LDA gives a Ge1 Ni1 Pd1 Si1(100) slab (space group Pmn21) (film thickness 5.2 Å) a work function of 4.6 eV. PBEsol gives a Ge2 Sb1 V1(11-20) slab (space group R3m) (film thickness 5.5 Å) a work function of 4.3 eV. LDA predicts that a (110)-oriented surface of Rh (rhodium metal) (space group Fm-3m) (film thickness 5.3 Å) has a work function of 5.1 eV. When it is measured, the work function is 4.8 eV ((110) face). LDA predicts that a (100) film of SnSb (about 9 Å thick, with Ge for the outermost Sn) has a work function of 4.5 eV. PBE gives a slab model of the (010) surface of NiSi (nickel monosilicide) (about 8 Å thick, with platinum in place of the outermost nickel) a work function of 5.0 eV. RPBE predicts that an Ir1 La1 Si3(100) slab (space group I4mm) (film thickness 6.4 Å) has a work function of 4.0 eV. PBE predicts that the (10-10) surface of PdCo2 (space group P-3m1) (11.4 Å film) has a work function of 4.7 eV. revPBE predicts that a (010)-oriented surface of TiSi (titanium monosilicide) (space group Cmmm) (film thickness 12.5 Å) has a work function of 3.4 eV.